Simulation summary

- WMo3S8 (space group Pmm2), +1% biaxial strain in the (010) plane: GFN1-xTB (tight binding) (remark: doubtful: it relaxed to a cell whose proportions differ from the given one's by over 8%) volume per atom 18 Å³ per atom
- ZrGeO₄ (space group I4̄m2), P = 2 GPa: DFT (PBEsol) (remark: doubtful) reciprocal of the direction-averaged inverse hole effective mass 5.091 m0
- GeSi₂ (space group P3m1), uniaxial [0001] strain of -3%, laterally clamped: GW (G0W0 from PBE) theoretical bandgap energy 0.6 eV
- Na₂La₂Zr₃O₁₀ (space group I4/mmm), P = 2 GPa: DFT (PBEsol) volume per atom 14 Å³ per atom
- SrPbTi₂O₆ (space group Pmm2): MACE-MPA-0 (machine-learned potential) (remark: without LO-TO splitting) top zone-centre optical mode 744 1/cm
- tetrataenite (NiFe), initial structure: P4/mmm: DFT (PBEsol) (remark: doubtful: it includes the strain energy of another functional's geometry) energy relative to the P4mm phase -25.23 meV atom⁻¹
- ScAlN2 (space group P4/mmm), -2% biaxial strain in the (001) plane: WC volume per atom 10 Å³ per atom
- cubic SrTiO3 (space group Pm-3m), at 3 GPa: DFT (PBEsol) volume per atom 12 Å³ per atom; vs measured: SrTiO3 (Pm-3m) at ambient pressure: volume 11.91 Å³/atom (diffraction)
- rhombohedral double perovskite Ba₂BiTaO₆, uniaxially strained by +1% along [11̄00]: MACE-MPA-0 (machine-learned potential) (remark: doubtful: the cells may differ in a second way, such as a distortion that only some of them made, so their differences needn't come from the stated change) volume per atom 16 Å³ per atom
- InCu3O2 (space group R-3m): SevenNet-0 (machine-learned potential) (remark: doubtful: it relaxed to a cell whose proportions differ from the given one's by over 8%) volume per atom 15 Å³ per atom
- Co₂Al₁₃Cd (space group Amm2), under biaxial strain of +0.5% in the (001) plane: DFT (PBE) longest Co bond length in the first coordination shell 2.788 Å, strain perpendicular to the (001) plane -0.651 %
- Co3Fe2O6 (space group Pnnm): PBE+U maximum local spin moment 4.150 μ_B
- Co7Ni (space group Pmm2): MEAM (force field) (remark: without LO-TO splitting) top zone-centre optical mode 295 1/cm
- ZrSn3S8 (space group R-3m): RPBE theoretical minimum direct band gap 0.718 eV
- C15 Laves phase BaPd2 (space group Fd-3m), +1.6% biaxial strain in the (001) plane: RPBE volume per atom 23 Å³ per atom
- Mn₃AgN (space group P4̄m2): DFT (PBE) lattice parameter a 4.005 Å, cell parameter along the c axis 3.880 Å, volumetric mass density 7.648 g/cc, mean NN distance 2.125 Å, shortest bond length from Mn to its first coordination sphere 1.940 Å, longest Mn bond length in the first coordination shell 2.004 Å